Computed values

HSE06 predicts that a two-dimensional (2D) nanosheet of MoS2 has a calculated bandgap of 2.3 eV.
PBE predicts that InGa2AlP4 (Pm, No. 6) (+2% [001] uniaxial strain) has a volume of 22 A^3/atom.
r2SCAN predicts that Na2LiInF6 (Fm-3m, No. 225) has a volume of 13 A^3/atom.
PET-OMAD-S (machine-learned potential) predicts that Ruddlesden–Popper Sr3V2O7 (I4/mmm) (-2% uniaxial strain along [001]) has a volume of 12 A^3/atom.
PBEsol predicts that a two-dimensional (2D) nanosheet of SnGeSb4Te8 (isotropic in-plane strain of +1%) has a directional harmonic mean hole mass ⟨1/mh*⟩⁻¹ of 0.365 m_0, an E_strained − E_unstrained of 1.204 meV/atom and an avg. in-plane σ2D (tension > 0) of 1.047 N/m.
SevenNet-l3i5 (machine-learned potential) predicts that TiCo6Si6 (P6/mmm, No. 191) has a C44 of 80.81 GPa, a Poisson's ratio (Hill) of 0.317, a longitudinal sound speed in the polycrystalline material of 7.305 km s⁻¹, a transverse sound velocity vt of the polycrystalline aggregate of 3.781 km s⁻¹ and a Debye temperature (elastic) of 554.0 K.
PBEsol gives Na2Be2AsSb (P-6m2, No. 187) a C13 of 9.96 GPa, a C33 of 44.15 GPa, a C44 of 15.60 GPa, a Poisson's ratio (Hill) of 0.213, a longitudinal sound speed in the polycrystalline material of 4.769 km s⁻¹ and a transverse sound velocity vt of the polycrystalline aggregate of 2.881 km s⁻¹.
LDA gives HgCdSSe (Pmm2, No. 25) (remark: without LO-TO splitting) a highest-frequency Γ mode without LO–TO splitting of 260 1/cm.
In the lab, ZrC (Fm-3m) shows a bulk modulus of 223 GPa (rock salt, single crystal, from measured single-crystal elastic constants). PBE gives rock-salt ZrC a B0 of 230 GPa.
PBE predicts that TiYO3 (P3m1, No. 156) has an enthalpy of formation of -3.0 eV/atom.
PBEsol predicts that ScAl3N4 (Pm-3m, No. 221) (+2% [110] uniaxial strain) has a ρ_calc of 4.059 g/cm3, an average nearest-neighbor distance ⟨dNN⟩ of 2.079 Å, a minimum distance from Al to its nearest neighbors of 2.079 Å, a longest center-to-vertex distance in the Al coordination polyhedron of 2.115 Å and a mean strain normal to the load axis of -0.324 %.
LDA predicts that CuSnO2 (P4mm, No. 99) ((001) plane strained biaxially by -1.5%) has a volume of 15 A^3/atom.
HSE06 predicts that Ti3TaO8 (P2/m) has a net magnetization of 0.1 μB/atom.
PBEsol gives Nb2AsP (P-6m2, No. 187) a Debye temperature (elastic) of 513.1 K.
In experiments on BaSrTi2O6 (alloy, Pm-3m), the smallest direct gap is 3.96 eV (film, optical transmittance). LDA gives BaSrTi2O6 (I4mm, No. 107) (strained +4.5% in shear between [001] and [100]) a calculated Eg (direct) of 1.789 eV.
SevenNet-l3i5 (machine-learned potential) predicts that HfZrMn2Si2 (P-62m, No. 189) has a B0 of 124 GPa.
SevenNet-l3i5 (machine-learned potential) gives InAlAsSb (R3m, No. 160) a volume of 30 A^3/atom.
PBE predicts that RuPtIr4Si6 (I-42m) (on the lattice of RuPtNi4Si6) has an average DOS within approximately ±0.4 eV of the Fermi level of 0.471 states/eV per atom.
optB88-vdW gives Mn2Fe2N (Cmmm, No. 65) (-2.25% [001] uniaxial strain) a net magnetization of 1.1 μB/atom.
MACE-MPA-0+D3(BJ) (machine-learned potential) gives In3GaSe4 (P3m1) (-1.5% uniaxial strain along [1-100], other dimensions held) an E_strained − E_unstrained of 1.469 meV/atom and an axial stress under uniaxial loading (tensile positive) of -1.099 GPa.
MACE-MPA-0 (machine-learned potential) predicts that Cs2Al2SO3 (R-3m, No. 166) ((0001) plane strained biaxially by +0.75%) has an E_strained − E_unstrained of 1.277 meV/atom and an average in-plane stress (tensile positive) of 1.289 GPa.
PBEsol gives TiTaSi2 (R-3m) an enthalpy of formation of -0.3 eV/atom.
PBEsol predicts that NaAsTe2 (P4/mbm, No. 127) has an average DOS within approximately ±0.2 eV of the Fermi level of 0.785 states/eV per atom.
PBEsol gives Sn2SSe (R-3m, No. 166) a ρ_calc of 5.797 g/cm3, an average nearest-neighbor distance ⟨dNN⟩ of 2.917 Å, an a of 4.135 Å, a unit-cell edge length c of 80.90 Å and a ⟨d⟩ from the Sn site to its 6 NNs of 2.923 Å.
PBE0@PBE gives In2GaYN4 (Cm) a calculated bandgap of 1.9 eV.
BLYP gives Ti2TaNbSi2Ge2 (Pmm2, No. 25) a DOS at EF of 0.491 states/eV per atom.
PBE gives HgNI (P21/c, No. 14) (under 4 GPa pressure) a calculated bandgap of 0.2 eV.
PBE predicts that TiRh (P4/mmm) has an average DOS within approximately ±0.2 eV of the Fermi level of 1.238 states/eV per atom and a ⟨vF⟩ of 3.546 10⁵ m/s.
PBEsol predicts that Cr3GaN (Pm-3m, No. 221) (at the lattice parameters of Co3GaN) has an average nearest-neighbor distance ⟨dNN⟩ of 2.001 Å and a ⟨d⟩ from the Cr site to its 2 NNs of 1.848 Å.
PET-OMat-S (machine-learned potential) gives K5CuSe3 (P-62m) a volume of 36 A^3/atom.
PBEsol gives WMo2ReS8 (P-6m2, No. 187) an average DOS within approximately ±0.4 eV of the Fermi level of 0.245 states/eV per atom.
r2SCAN+D3(BJ)-ATM predicts that In4TeSe2S (P3m1) (P3m1 order with 12% unlike pairs) has an average electron effective mass of 0.11 m_0.